Calculated properties

At the HSE06 level, Cu3In4 (R-3m, no. 166) shows a N(E) within ~0.2 eV of E_F of 0.267 states/eV per atom.

According to LDA, TiSSe (P2_1/m, no. 11) has a N(E) within ~0.2 eV of E_F of 0.242 states/eV per atom.

At the HSEsol level, In2Ga2NSb3 (P3m1, no. 156) (lattice parameters set to In2Al2NSb3 values) shows a N(E) within ~0.2 eV of E_F of 0.111 states/eV per atom.

At the HSE06 level, LaInSi2 (P-3m1, no. 164) shows a N(E) within ~0.2 eV of E_F of 0.215 states/eV per atom.

According to r²SCAN+rVV10, Ni5Al3 (Im-3m) has a N(E) within ~0.2 eV of E_F of 0.567 states/eV per atom.

At the vdW-DF-cx level, L12 Ni3Sn shows a N(E) within ~0.2 eV of E_F of 0.700 states/eV per atom and an average Fermi velocity of 1.492 10⁵ m/s.

At the WC level, Tl4As3Bi (P-43m, no. 215) shows a N(E) within ~0.2 eV of E_F of 0.159 states/eV per atom.

According to HSE12s, Heusler NbNi2Ga has a N(E) within ~0.2 eV of E_F of 0.350 states/eV per atom and an average Fermi velocity of 5.162 10⁵ m/s.

According to r2SCAN, Zr4FePd (P4/mmm) has a N(E) within ~0.2 eV of E_F of 0.977 states/eV per atom, a near-E_F spin polarization of -27.59 % and a max. atomic spin moment m_s of 1.856 μB.

According to PBEsol, L12 Ni3Co has a N(E) within ~0.2 eV of E_F of 1.505 states/eV per atom, an average Fermi velocity of 2.223 10⁵ m/s, a near-E_F spin polarization of -78.79 % and a max. atomic spin moment m_s of 1.701 μB. In the lab, Ni3Co (alloy, Fm-3m) shows an ordered moment of 1.9 μB (for Co, neutron diffuse scattering).

According to HSE06, ScZrTi2As2 (I4mm, no. 107) has a N(E) within ~0.2 eV of E_F of 0.494 states/eV per atom, a Voigt–Reuss–Hill shear modulus of 83.07 GPa, a Young's modulus (Voigt–Reuss–Hill average) of 206.4 GPa, a c11 of 205.1 GPa, a c12 of 115.9 GPa and a c13 of 73.85 GPa.

At the PBEsol level, SrNiCuSi (P-6m2, no. 187) shows a N(E) within ~0.2 eV of E_F of 0.473 states/eV per atom, a Voigt–Reuss–Hill shear modulus of 36.38 GPa, a Young's modulus (Voigt–Reuss–Hill average) of 94.48 GPa, a c11 of 184.7 GPa, a c12 of 68.24 GPa and a c13 of 28.93 GPa.